Formula; Symmetry; Functional; B0 [GPa]; expt.
La2H4Se; #166; DFT-r2SCAN; 72; -
ZrNb2W; #123; DFT-r2SCAN; 158; -
Ti6Ir5Zn; #12; DFT-r2SCAN; 218; -
Sc5Al2Bi; #140; DFT-r2SCAN; 69; -
SrLa3Mg4; #47; DFT-r2SCAN; 30; -
Ca5Ti2N6; #2; DFT-r2SCAN; 96; -
Ca3PtAl3Ge2; P-62m; DFT-r2SCAN; 76; -
YRh4Sn3; #166; DFT-r2SCAN; 126; -
Sr6N2Te3; #139; r2SCAN+rVV10; 41; -
Ba2Sc2O5; C2/c; DFT-r2SCAN; 66; -
EuLu2O4; #62; DFT-r2SCAN; 135; -
Dy6FeTe2; #189; r2SCAN+rVV10; 62; -
Ag2PdGaF6; #2; DFT-r2SCAN; 70; -
NbCu3; Pmmn; DFT-r2SCAN; 180; -
ZnGa3ON3; P1; DFT-r2SCAN; 175; -
Rb4CaCd3F12; #229; DFT-r2SCAN; 63; -
Rh6In2N; #225; DFT-r2SCAN; 222; -
SrCa3Se4; #65; r2SCAN+rVV10; 52; -
Sr8ZnGa2; #12; DFT-r2SCAN; 18; -
C8H18Cl2Cu2S2; #14; r2SCAN+rVV10; 28; -
MnPt3O6; #65; r2SCAN+U; 217; -
molybdenum borosilicide (T2); -; DFT-r2SCAN; 285; bulk modulus 277 GPa (single crystal, isotropic average of single-crystal elastic constants)
Y3Mg3RhGa2; P-62m; DFT-r2SCAN; 69; -
Mn2Co3Ge; #65; DFT-r2SCAN; 178; -
CaNiPd; #74; DFT-r2SCAN; 103; -
Ga2TeSe4; #87; r2SCAN+rVV10; 27; -
Sc2OSe2; #12; DFT-r2SCAN; 67; -
SrAu3Al2; #62; DFT-r2SCAN; 83; -
Rb2Sb4S7; #2; r2SCAN+rVV10; 18; -
Ag2CrO4 (disilver chromate); #227; DFT-r2SCAN; 95; Ag2CrO4 (Pnma): bulk modulus 52 GPa (powder, 295 K, X-ray diffraction in a diamond-anvil cell to 3.5 GPa)
Cu2NiSnSe4 (copper nickel tin selenide); #5; DFT-r2SCAN; 64; -
YRuIrSi2; #119; DFT-r2SCAN; 176; -